{"formula": "akimotoite (magnesium metasilicate)", "sg": "R3̄", "case": "uniaxial [11̄00] strain of +1.5%, laterally clamped", "xc": "M06", "computed smallest valence-to-conduction band gap at the same k-point [eV]": 9.023, "observed": "unstrained MgSiO3 (enstatite, Pbca): band gap 8.8 eV (300 K, normal-incidence specular reflectance)"}
{"formula": "wurtzite zinc telluride", "sg": "P6₃mc", "case": "under biaxial strain of +1.2% in the (101̄0) plane", "xc": "hybrid DFT (HSE06)", "computed smallest valence-to-conduction band gap at the same k-point [eV]": 2.114, "observed": "ZnTe (P63mc): band gap 2.3 eV (nanostructure, micro-photoluminescence of single nanowires at room temperature)"}
{"formula": "Ca₃Mg₂Cu₂As₄", "sg": "P3̄m1", "xc": "hybrid DFT (HSE06)", "computed smallest valence-to-conduction band gap at the same k-point [eV]": 1.464, "hole effective mass mh* harmonically averaged over directions [mₑ]": 0.177}
{"formula": "Si2CGe", "sg": "I-42d", "case": "-2.25% biaxial strain in the (001) plane, other dimensions held", "xc": "r²SCAN0", "computed smallest valence-to-conduction band gap at the same k-point [eV]": 2.071}
{"formula": "MgZrF6", "sg": "Fm-3m", "xc": "r²SCAN0", "computed smallest valence-to-conduction band gap at the same k-point [eV]": 10.46}
{"formula": "ilmenite cadmium metastannate", "case": "under uniaxial strain of +1.5% in the [112̄0] direction", "xc": "hybrid DFT (HSE06)", "computed smallest valence-to-conduction band gap at the same k-point [eV]": 2.845, "energy difference ΔE with respect to the unstrained lattice [meV/atom]": 1.658, "applied uniaxial stress (σ > 0 for tension) [GPa]": 2.761, "observed": "unstrained CdSnO3 (ilmenite, R-3): band gap 3.07 eV"}
{"formula": "TiAuAl", "sg": "F4̄3m", "case": "lattice fixed to that of HfAuAl", "xc": "DFT-PBEsol", "computed smallest valence-to-conduction band gap at the same k-point [eV]": 0.677}
{"formula": "CaInI₃", "sg": "Cmcm", "xc": "DFT-PBEsol", "computed smallest valence-to-conduction band gap at the same k-point [eV]": 2.782}
{"formula": "scheelite-type lead(II) molybdate", "case": "3 GPa", "xc": "B3LYP", "computed smallest valence-to-conduction band gap at the same k-point [eV]": 4.359}
{"formula": "Rb₂ScInI₄Br₂", "sg": "P1̄", "xc": "DFT (LDA)", "computed smallest valence-to-conduction band gap at the same k-point [eV]": 1.692}
{"formula": "La₂S₂BrI", "sg": "Pmm2", "xc": "HSE06+D3", "computed smallest valence-to-conduction band gap at the same k-point [eV]": 3.939}
{"formula": "BeHgZn₂S₄", "sg": "R3m", "xc": "hybrid DFT (HSE06)", "computed smallest valence-to-conduction band gap at the same k-point [eV]": 2.058}
{"formula": "AlBP₂", "sg": "R3m", "case": "under uniaxial strain of +1% in the [0001] direction", "xc": "r²SCANh", "computed smallest valence-to-conduction band gap at the same k-point [eV]": 2.476, "energy difference ΔE with respect to the unstrained lattice [meV/atom]": 1.349, "applied uniaxial stress (σ > 0 for tension) [GPa]": 2.741}
{"formula": "SnSi₇", "sg": "Pmm2", "xc": "hybrid DFT (HSE06)", "computed smallest valence-to-conduction band gap at the same k-point [eV]": 0.960}
{"formula": "VCoGe", "sg": "F-43m", "xc": "optB86b-vdW", "computed smallest valence-to-conduction band gap at the same k-point [eV]": 1.207}
{"formula": "Cs₂ZnI₃Cl", "sg": "Immm", "xc": "hybrid DFT (HSE06)", "computed smallest valence-to-conduction band gap at the same k-point [eV]": 2.932}
{"formula": "HInS₂", "sg": "R3m", "xc": "rMGGAC", "remark": "doubtful: the run may have ended in a false, metastable or unconverged electronic or spin state", "computed smallest valence-to-conduction band gap at the same k-point [eV]": 3.389}
{"formula": "PS₂", "sg": "C2", "xc": "DSH", "computed smallest valence-to-conduction band gap at the same k-point [eV]": 3.420}
{"formula": "KScO₂", "sg": "P6₃/mmc", "xc": "hybrid DFT (HSE06)", "computed smallest valence-to-conduction band gap at the same k-point [eV]": 6.029}
{"formula": "Na₂CaSnCl₆", "sg": "R3", "xc": "hybrid DFT (HSE06)", "computed smallest valence-to-conduction band gap at the same k-point [eV]": 4.702}
{"formula": "Al₈P₇As", "sg": "P3m1", "xc": "hybrid DFT (HSE06)", "computed smallest valence-to-conduction band gap at the same k-point [eV]": 2.850}
{"formula": "PbZn₄SeTe₄", "sg": "R3m", "case": "lattice fixed to that of CdZn₄SeTe₄", "xc": "hybrid DFT (HSE06)", "computed smallest valence-to-conduction band gap at the same k-point [eV]": 1.475}
{"formula": "RbCdAsF₆", "sg": "P312", "xc": "DFT-PBEsol", "computed smallest valence-to-conduction band gap at the same k-point [eV]": 4.199}
{"formula": "scheelite-type BaMoO4", "sg": "I41/a", "case": "+0.75% biaxial strain in the (001) plane", "xc": "TPSSh", "computed smallest valence-to-conduction band gap at the same k-point [eV]": 5.088, "observed": "unstrained BaMoO4 (scheelite, I41/a): optical gap 4.3 eV (powder, solid-state synthesis at 900 C, crystallite size 154 nm, UV-Vis absorption)"}
{"formula": "SrZrO3", "sg": "Pnma", "case": "-1% biaxial strain in the (001) plane", "xc": "HISS", "computed smallest valence-to-conduction band gap at the same k-point [eV]": 6.208}
{"formula": "SrMgC₄", "sg": "Cmmm", "xc": "hybrid DFT (HSE06)", "computed smallest valence-to-conduction band gap at the same k-point [eV]": 3.844}
{"formula": "Mg₂Hg₂Se₃Te", "sg": "P3m1", "xc": "evGW@r²SCAN", "computed smallest valence-to-conduction band gap at the same k-point [eV]": 0.850}
{"formula": "BaSr₃O₄", "sg": "Pm3̄m", "case": "under biaxial strain of +1% in the (001) plane", "xc": "LDA+SOC", "computed smallest valence-to-conduction band gap at the same k-point [eV]": 1.987}
{"formula": "Se₄O₉", "sg": "R3̄", "xc": "vdW-DF3-opt1", "computed smallest valence-to-conduction band gap at the same k-point [eV]": 1.725}
{"formula": "HfSi₅C₆", "sg": "R3", "xc": "DD-r²SCANH", "computed smallest valence-to-conduction band gap at the same k-point [eV]": 3.201}
{"formula": "magnesium indium selenide", "sg": "I4̄2m", "xc": "WC", "computed smallest valence-to-conduction band gap at the same k-point [eV]": 0.987}
{"formula": "scandium aluminate", "sg": "R3̄", "xc": "DFT (r2SCAN)", "computed smallest valence-to-conduction band gap at the same k-point [eV]": 5.118}